Simulation summary

antifluorite Na2S (Fm-3m); DFT-PBE (remark: without LO-TO splitting); top zone-centre optical mode 197 1/cm
CoTi (#221); DFT-PBEsol; formation energy per atom -0.41 eV atom⁻¹ [experiment: formation enthalpy = -82.6 kJ/mol (298 K, direct synthesis calorimetry)]
Zn2Cd4SeTe5 (#25), under biaxial strain of +1.6% in the (010) plane; DFT (LDA); direction-averaged hole mass mh (harmonic mean) 0.108 m₀
rock-salt ZrC (Fm-3m), +1.5% uniaxial strain along [001]; RPBE; density of states N(E) averaged over approximately EF ± 0.2 eV 0.154 states/eV per atom; ⟨vF⟩ 5.548 10⁵ m/s; energy relative to the unstrained structure 3.502 meV per atom; longitudinal stress in uniaxial tension (+) or compression (−) 5.702 GPa
Ba3PbS4 (#221); MACE-MPA-0 (machine-learned potential); speed of sound (longitudinal, polycrystalline) 3.969 km/s; transverse elastic wave velocity in the polycrystal 2.268 km/s; Debye characteristic temperature from elastic data 236.4 K
Sr2HfTiO6 (#123), at a pressure of 20 GPa; DFT-PBE (remark: doubtful); direction-averaged hole mass mh (harmonic mean) 1.193 m₀
SrPbPI (Pmm2); DFT-PBE; formation energy per atom -0.70 eV atom⁻¹
Cd3Be3S5Se (#156), ε_[0001] = -1%, uniaxial; DFT-PBEsol; CBM effective mass 0.23 m₀
Mg8S3Se5 (#160); DFT-r2SCAN; crystal density 2.870 g/cc; mean NN distance 2.502 angstrom; length of lattice vector a 4.121 angstrom; c 80.88 angstrom; mean Mg-site bond distance (CN = 4) 2.526 angstrom
FeBr2, two-dimensional (2D) nanosheet, in the unit cell of FeCl2; DFT-HSE06; magnetic moment per atom 1.33 μB per atom
1T-TiTe2, under biaxial strain of -0.8% in the (0001) plane; DFT (LDA); density of states N(E) averaged over approximately EF ± 0.2 eV 0.510 states/eV per atom; ⟨vF⟩ 4.153 10⁵ m/s
NbMoS2Se2 (#6); DFT (LDA) (remark: doubtful); density of states N(E) averaged over approximately EF ± 0.4 eV 0.498 states/eV per atom
Cd3SnTe4 (#74); PET-OMAD-S (machine-learned potential); K0 49 GPa
TaRuRhCo (#47); DFT (LDA); density of states N(E) averaged over approximately EF ± 0.2 eV 0.894 states/eV per atom; ⟨vF⟩ 3.958 10⁵ m/s
Ga4As3Sb (#8), under biaxial strain of +1% in the (001) plane; DFT-PBEsol; length of lattice vector a 13.68 angstrom; cell length b 4.129 angstrom; c 7.033 angstrom; crystal density 5.321 g/cc; mean NN distance 2.479 angstrom; shortest As–neighbor distance in the first coordination shell 2.437 angstrom
Al2B2N3P (#8); DFT (LDA); formation energy per atom -0.87 eV atom⁻¹
MoWO6 (#123), +1.5% (001) biaxial strain, out-of-plane dimension fixed; DFT (LDA); energy relative to the unstrained structure 12.92 meV per atom; average in-plane stress (tensile positive) 9.822 GPa
Na6Te2O8FCl (#225); MS2; computed lowest direct bandgap 3.420 eV
pyrite-type MgTe2 (#205), under biaxial strain of +3% in the (111) plane; MACE-MPA-0 (machine-learned potential); cell volume per atom 31.0 A^3/atom [experiment: unstrained MgTe2 (Pa-3): volume = 28.89 Å³/atom (diffraction)]
zinc-blende SiGe (#216), under biaxial strain of +0.8% in the (001) plane; DFT-PBEsol; static dielectric constant ε0 15.3
Pb2Si3Ge5 (#119); rev-vdW-DF2; K0 52 GPa
Pb2ZrTiO6 (#25); DFT-HSE06; computed lowest direct bandgap 3.683 eV
Ti3MoN4 (Cmmm); DFT-PBEsol; density of states N(E) averaged over approximately EF ± 0.2 eV 0.422 states/eV per atom
CdZn2O3 (I-4m2), +1.5% biaxial strain in the (001) plane; DFT-PBEsol; lowest zone-center optical phonon frequency (negative if imaginary) 75.78 1/cm
CdHg4S5 (#119); DFT-PBEsol; lowest zone-center optical phonon frequency (negative if imaginary) 24.53 1/cm
zinc-blende CdS (F-43m); DFT-PBE; crystal density 4.596 g/cc; mean NN distance 2.569 angstrom; length of lattice vector a 5.932 angstrom; mean S-site bond distance (CN = 4) 2.569 angstrom [experiment: density = 4.826 g/cm³ (sphalerite), a = 5.818 Å (β (cubic))]
Li2NbBiO6 (#148); SCAN; CBM effective mass 0.66 m₀
In2GaAlN4 (#156), under biaxial strain of -0.5% in the (0001) plane; DFT-PBEsol; out-of-plane strain normal to (0001) 0.319 %
GaAlNAs (#160), ε_[0001] = -1%, uniaxial; PET-MAD-S 1.6 (machine-learned potential); cell volume per atom 16.0 A^3/atom
WSeTe, two-dimensional (2D) nanosheet, isotropic in-plane strain of -1.2%; WC; E_vac − E_CBM 3.33 eV
InB7N8 (#35), at a pressure of 2 GPa; GFN1-xTB (tight binding) (remark: doubtful); direction-averaged hole mass mh (harmonic mean) 0.780 m₀
Ge3SSe2 (#164); DFT-PBE; formation energy per atom -0.22 eV atom⁻¹